[MACE-MPA-0 (machine-learned potential)] scandium monotelluride (space group P6_3/mmc), neutral Sc_i, Te-rich limit, 32-atom supercell: E_f = 4.20 eV
[DFT-PBE] Mg2Zn3O5 (space group R3m), neutral Zn vacancy (site 2 of 3), 30-atom cell, from the pure elements: E_f = 5.35 eV
[DFT-PBE] AlGa3P4 (space group P-43m): crystallographic density Dx = 3.584 g/cm3, nearest-neighbor distance averaged over all atoms = 2.381 angstrom, unit-cell edge length a = 5.505 angstrom, mean interatomic distance between aluminum and its 4 nearest neighbouring atoms = 2.378 angstrom, mean interatomic distance between gallium and its 4 nearest neighbouring atoms = 2.385 angstrom
[PW91] Ca3P2O8 (space group R-3m), Si substituting for P, 25% Si: net spin magnetization integrated over the cell = 1 μB, largest single-site spin moment (m_max) = 0.257 μB
[DFT-PBEsol] BaFe2OS2 (space group Pmmn): density of states within about 0.4 eV of the Fermi energy = 0.632 states/eV per atom, largest single-site spin moment (m_max) = 2.986 μB [lab value: ordered moment 3.17 μB (for Fe, 1.8 K, neutron powder diffraction)]
[DFT-PBE] vanadium trichloride, Mg_V in a sheet, 25% Mg doping: vacuum work function = 6.13 eV
[DFT-HSE06] Hf3S4Se2, neutral V_Se in a sheet, 27-atom host supercell (remark: doubtful): valence band maximum below the vacuum level = 4.70 eV
[DFT (LDA)] Sn3Si15Ge16Sb2 (space group R3m), far pair: calculated ε(lowest unoccupied) − ε(highest occupied) = 0.000 eV
[revPBE] scheelite-type yttrium vanadate (0 0 1) (space group I4_1/a), slab thickness = 5.7 Å (remark: doubtful: it includes the strain energy of another functional's geometry): surface formation energy = 0.48 J/m2
[DFT-PBE] CoAg (11-20) (space group P-6m2), slab thickness = 6.8 Å: magnetization M = 0.87 μB/atom
[DFT-r2SCAN] TiTa2Co9 (space group P4/mmm), Ni_Co (site 4 of 4), 11.1% Ni doping: density of states within about 0.4 eV of the Fermi energy = 0.863 states/eV per atom
[DFT-PBE] tetragonal barium titanium oxide (space group P4mm), neutral V_Ba, 30-atom host supercell: average outward relaxation of the first-neighbor shell around the defect = 0.043 angstrom, largest atomic shift in the host crystal = 0.094 angstrom